{"compound": "HfO₆Si₂", "space_group": "C222", "method": "HSE06@PBE", "calculated band-gap energy [eV]": 6.75}
{"compound": "Sr2BiNbO6", "space_group": "Amm2", "method": "SevenNet-0+D3(BJ) (machine-learned potential)", "formation energy [eV atom⁻¹]": -2.39}
{"compound": "GeNi₃Si₃Ti", "space_group": "Pm", "method": "DFT (r2SCAN)", "density of states within about 0.2 eV of the Fermi energy [states/eV per atom]": 0.499}
{"compound": "MgMnBO4", "space_group": "Ccc2", "method": "PBE+U", "formation energy [eV atom⁻¹]": -2.56}
{"compound": "LaBi₅Al₂O₁₂ (lanthanum bismuth aluminum oxide)", "space_group": "Cm", "method": "DFT (r2SCAN)", "formation energy [eV atom⁻¹]": -2.10}
{"compound": "Ga₄Al₃N₇ (gallium aluminum nitride)", "space_group": "R3m", "method": "DFT (PBEsol)", "volume per atom [A^3/atom]": 11.0}
{"compound": "rocksalt NTi", "method": "AM05", "volume per atom [A^3/atom]": 9.4, "expt.": "volume = 9.49 Å³/atom (diffraction)"}
{"compound": "LiNbS₃ (lithium niobium sulfide)", "space_group": "R3̄", "system": "uniaxially strained by -0.75% along [11̄00]", "method": "HSE06@PBE", "calculated smallest valence-to-conduction band gap at the same k-point [eV]": 2.074}
{"compound": "intermetallic V₂MnCo", "space_group": "P4/mmm", "method": "vdW-DF-cx", "volume per atom [A^3/atom]": 11.6}
{"compound": "CaFe₂OS₂", "space_group": "Pmmn", "method": "DFT (PBEsol)", "formation energy [eV atom⁻¹]": -1.19}
{"compound": "orthorhombic InS", "system": "starting from orthorhombic Pnnm", "method": "DFT (PBE)", "remark": "doubtful: it includes the strain energy of another functional's geometry", "formation energy [eV atom⁻¹]": -0.48, "expt.": "formation enthalpy = -138.1 kJ/mol (298.15 K)"}
{"compound": "ScB4As5", "space_group": "R3m", "method": "GFN1-xTB (tight binding)", "volume per atom [A^3/atom]": 13.4}
{"compound": "ordered Sc₀.₅Al₀.₅N", "space_group": "P4/mmm", "method": "DFT (PBEsol)", "volume per atom [A^3/atom]": 9.9}
{"compound": "CuF₄Sb", "space_group": "Cmmm", "method": "DFT (LDA)", "remark": "doubtful", "density of states within about 0.2 eV of the Fermi energy [states/eV per atom]": 0.457}
{"compound": "CoNiSi₂ (cobalt nickel silicide)", "space_group": "Pmn2₁", "method": "DFT (LDA)", "lattice parameter along the a axis [angstrom]": 3.122, "cell parameter along the b axis [angstrom]": 5.133, "lattice parameter c [angstrom]": 5.682, "calculated density [g/cm^3]": 6.340, "⟨dNN⟩ [angstrom]": 2.239, "shortest Co–neighbor distance in the first coordination shell [angstrom]": 2.252}
{"compound": "HfWO₅ (hafnium tungsten oxide)", "space_group": "Pmc2₁", "method": "DFT (r2SCAN)", "remark": "doubtful", "hole effective mass (harmonic mean over directions) [m₀]": 3.200}